Sc2Co7NiAl2 in P21, middle pair / HSE06 (remark: doubtful: it includes the strain energy of another functional's geometry) / pairwise interaction energy ΔE_int (positive = repulsive): -0.077 eV
MgPd5Ag4 (101) surface in P4/mmm, d_slab = 12.3 Å / rMS-RPBEl / electronic density of states near the Fermi level (within about 0.2 eV): 0.376 states/eV per atom
YbCoIn5 in P4/mmm, neutral Co self-interstitial, supercell of 28 atoms / HSE06 / spin polarization near the Fermi level: -1.34 % / largest atomic spin magnetic moment: 1.831 Bohr magnetons
Yb2Co3NiSi4 in C222 / PBEsol / mean atomic volume: 14.1 Å^3/atom
scheelite-type ScVO4 in I41/a, Sb substituting for Sc, 1 in 4 / OFR2 / theoretical largest eigenvalue gap in the neighborhood of the Fermi level: 1.644 eV / theoretical E_LUMO − E_HOMO: 1.644 eV [lab value: undoped ScVO4 (I41/amd): optical gap = 3.49 eV (77 K, lowest band of the luminescence excitation spectrum)]
Cu6SeS3Cl4 in R3 / PBEsol+U (remark: doubtful: it includes the strain energy of another functional's geometry) / enthalpy of mixing ΔH_mix from the I213 end members Cu3Se2Cl2 and Cu3S2Cl2: -0.896 meV atom⁻¹
HfCoSi (010) surface in Pnma, d_slab = 3.8 Å / HSE06 / theoretical bandgap energy: 0.00 eV
CoNi4Cu3 in P2/m, neutral Cu-on-Co antisite, 32-atom cell / r²SCAN / electronic density of states near the Fermi level (within about 0.4 eV): 0.971 states/eV per atom / spin polarization near the Fermi level: -57.08 % / total spin moment ms of the cell: 13.52 Bohr magnetons / largest atomic spin magnetic moment: 2.050 Bohr magnetons
PtNiO2 in R-3m, (11-20) surface, 5.7 Å film / HSE06 (remark: not the ground state) / theoretical bandgap energy: 0.00 eV
V3Al in Pm-3n / r2SCAN+D3(BJ) / electronic density of states near the Fermi level (within about 0.4 eV): 1.413 states/eV per atom
Na6Ag6Mn6Te11S in P31m / HSE06 (remark: not the ground state) / a-axis length: 7.900 Å / c-axis length: 15.38 Å
Mo4AlS8 (001) surface in I-4m2, d_slab = 9.7 Å / r²SCAN / γ_surf: 0.45 J/m2